PET-OMat-S (machine-learned potential) gives AlNaSi (space group #216) a volume of 20.7 Å³ per atom. As measured, AlNaSi (P4/nmm) has a volume of 21.03 Å³/atom (diffraction).
GGA-PBEsol predicts that Al₂RuNi (space group #123) has an elastic constant C13 of 126.3 GPa, an elastic constant C33 of 336.2 GPa, an elastic constant C44 of 116.4 GPa, a Drude plasma energy (mean over directions) of 5.005 eV, a Drude plasma energy (in the basal plane) of 5.221 eV and a Drude plasma energy (along c) of 4.543 eV.